Computed values

We ran MACE-MPA-0+D3(BJ) (machine-learned potential) on Cs3Au2I (space group P4/mmm) (remark: without LO-TO splitting) and found that its highest zone-center phonon frequency is 78 cm-1.

We ran MACE-MPA-0 (machine-learned potential) on NiInGaTe4 (space group I-4) (remark: without LO-TO splitting) and found that its highest zone-center phonon frequency is 211 cm-1.

We ran MACE-MPA-0 (machine-learned potential) on Y2MnNi4As3 (space group P-4m2) (remark: without LO-TO splitting) and found that its highest zone-center phonon frequency is 277 cm-1.

When TaFe3 (space group Pm-3m) is calculated with MACE-MPA-0 (machine-learned potential) (remark: without LO-TO splitting), the highest zone-center phonon frequency is 196 cm-1.

When VGaSe2 (space group R-3m) is calculated with PET-OMAD-S (machine-learned potential) (remark: without LO-TO splitting), the highest zone-center phonon frequency is 371 cm-1.

We ran PET-MAD-S 1.6 (machine-learned potential) on In4HgS3 (space group P2/c) (remark: without LO-TO splitting) and found that its highest zone-center phonon frequency is 191 cm-1.

When K4CuBr5 (space group R3m) is calculated with PET-MAD-S 1.6 (machine-learned potential) (remark: without LO-TO splitting), the highest zone-center phonon frequency is 204 cm-1.

When TaRh (space group Pm-3m) is calculated with DFT-PBEsol (remark: without LO-TO splitting), the highest zone-center phonon frequency is 103 cm-1.

We ran SevenNet-0 (machine-learned potential) on HfAg3 (space group Pm-3m) (remark: without LO-TO splitting) and found that its highest zone-center phonon frequency is 149 cm-1.

We ran DFT-HSE06 on SrRh2SiGe (space group I4mm) (remark: without LO-TO splitting) and found that its highest zone-center phonon frequency is 352 cm-1.

When NiIr2Cu3 (space group Pmmm) is calculated with DFT-PBEsol (remark: without LO-TO splitting), the highest zone-center phonon frequency is 248 cm-1.

We ran PET-MAD-S 1.6 (machine-learned potential) on Nb5Cd (space group Cmmm) (remark: without LO-TO splitting) and found that its highest zone-center phonon frequency is 222 cm-1.

We ran PET-MAD-S 1.6 (machine-learned potential) on InGa5AsBi5 (space group P3m1) (remark: without LO-TO splitting) and found that its highest zone-center phonon frequency is 240 cm-1.

When carbon dioxide (space group P42/mnm) (at 4 GPa) is calculated with DFT (LDA) (remark: without LO-TO splitting), the highest zone-center phonon frequency is 2395 cm-1. When CO2 (alpha-CO2 (cubic), Pa-3) is measured, the highest zone-centre phonon is 2344 cm⁻¹ (film, 65 K, infrared transmission spectroscopy).

We ran PET-OMat-S (machine-learned potential) on YPdMn (space group Pmma) (remark: not the ground state; doubtful: it relaxed to a cell whose proportions differ from the given one's by over 8%; without LO-TO splitting) and found that its highest zone-center phonon frequency is 241 cm-1.

When La2Cu4GeSb3 (space group P-4m2) is calculated with DFT-PBEsol (remark: without LO-TO splitting), the highest zone-center phonon frequency is 219 cm-1.

We ran EAM (force field) on CoPt6Ni5 (space group Immm) (remark: without LO-TO splitting) and found that its highest zone-center phonon frequency is 245 cm-1.

When Pd6Ni (space group C2/m) is calculated with MACE-MPA-0 (machine-learned potential) (remark: without LO-TO splitting), the highest zone-center phonon frequency is 194 cm-1.

We ran MACE-MPA-0+D3(BJ) (machine-learned potential) on AlInCl6 (space group C2/c) (remark: without LO-TO splitting) and found that its highest zone-center phonon frequency is 376 cm-1.

When Ti4MoPt3 (space group P4/mmm) is calculated with EAM (force field) (remark: doubtful: it relaxed to a cell whose proportions differ from the given one's by over 8%; without LO-TO splitting), the highest zone-center phonon frequency is 241 cm-1.

We ran DFT-HSE06 on LaAu4Zn3 (space group P4/mmm) (remark: without LO-TO splitting) and found that its highest zone-center phonon frequency is 191 cm-1.

We ran PET-OMat-S (machine-learned potential) on EuPt5 (space group P6/mmm) (remark: without LO-TO splitting) and found that its highest zone-center phonon frequency is 211 cm-1.

When InCuAl2O4 (space group P-6m2) is calculated with PET-MAD-S 1.6 (machine-learned potential) (remark: without LO-TO splitting), the highest zone-center phonon frequency is 774 cm-1.

We ran MACE-MPA-0 (machine-learned potential) on Ti4MnCu3 (space group P4/mmm) (remark: without LO-TO splitting) and found that its highest zone-center phonon frequency is 248 cm-1.

We ran rev-vdW-DF2 on Sb2Se2S (space group R3m) (remark: without LO-TO splitting) and found that its highest zone-center phonon frequency is 245 cm-1.

When LiAg2InCl6 (space group R3) is calculated with PET-MAD-S 1.6 (machine-learned potential) (remark: without LO-TO splitting), the highest zone-center phonon frequency is 278 cm-1.

When GePb2 (space group P-3m1) is calculated with PET-OMat-S (machine-learned potential) (remark: without LO-TO splitting), the highest zone-center phonon frequency is 192 cm-1.

We ran DFT-PBEsol on Ba4Hf3O10 (space group I4/mmm) (remark: without LO-TO splitting) and found that its highest zone-center phonon frequency is 715 cm-1.

When KCaSbBr2Cl4 (space group C2) is calculated with DFT-PBEsol (remark: without LO-TO splitting), the highest zone-center phonon frequency is 247 cm-1.

When wurtzite lithium bromide (space group P63mc) is calculated with DFT-PBEsol (remark: without LO-TO splitting), the highest zone-center phonon frequency is 335 cm-1. Measurements on LiBr (Fm-3m) find a highest zone-centre phonon of 171 cm⁻¹ (film, 295 K, far-infrared transmission minimum).

We ran SevenNet-l3i5 (machine-learned potential) on La2FeRhO6 (space group R-3) (remark: without LO-TO splitting) and found that its highest zone-center phonon frequency is 612 cm-1.

We ran PET-OMAD-S (machine-learned potential) on Hg3Bi3Te5Se (space group Cm) (remark: without LO-TO splitting) and found that its highest zone-center phonon frequency is 118 cm-1.